formula; space group; functional; volume [Å³ per atom]; experiment
Ra₃Ir₄Sn₄; I4̄3m; r2SCAN+rVV10; 26.0; -
Pb(OH)2; P-3m1; r2SCAN+rVV10; 12.6; -
AlB2-type ThNi₂; -; r2SCAN+rVV10; 17.9; volume 17.47 Å³/atom (diffraction)
W; Pm-3n; GGA-PBE; 16.4; volume 16.42 Å³/atom (diffraction)
Ga2TeS2; I41md; r²SCAN; 26.1; -
Cs₇Li₂(PO₄)₂; P1̄; GGA-PBE; 36.5; -
Mo₄ZnB₄; P4̄m2; r2SCAN+rVV10; 10.7; -
Zr5Au2O; I4/mmm; r²SCAN; 18.7; -
Cu3Au-type Pt₃Zn; -; GGA-PBEsol; 14.5; volume 14.75 Å³/atom (diffraction)
ArHgAs₄O₆; P6/mmm; vdW-DF3-opt2; 23.5; -
YZrAs; P4/nmm; GGA-PBE; 22.4; -
Li₃SbO₄; P2/c; r²SCAN; 9.4; volume 9.49 Å³/atom (293 K, diffraction)